Computed values

## RbAuF$_6$ in R$\bar{3}$m, No. 166
DFT (LDA) results
mean atomic volume: 14 Å^3/atom

## SrTiO$_3$ in R3c, No. 161
MACE-MPA-0 (machine-learned potential) results
mean atomic volume: 12 Å^3/atom
experiment: SrTiO3 (Pm-3m): volume = 11.91 Å³/atom (diffraction)

## AuGeP in R3m, No. 160
DFT-PBEsol results
mean atomic volume: 18 Å^3/atom

## In2Ga2PAs3 in R3m, at 2 GPa
DFT-r2SCAN results
mean atomic volume: 24 Å^3/atom